Calculated properties

[DFT (r2SCAN)] smithsonite (ZnCO3) [R-3c]: atomic volume = 9.4 A^3/atom; vs measured: volume 9.39 Å³/atom (diffraction)
[SevenNet-l3i5 (machine-learned potential)] cubic antiperovskite Sr3SiO [Pm-3m]: atomic volume = 26.2 A^3/atom; vs measured: Sr3SiO (Pnma): volume 25.54 Å³/atom (diffraction)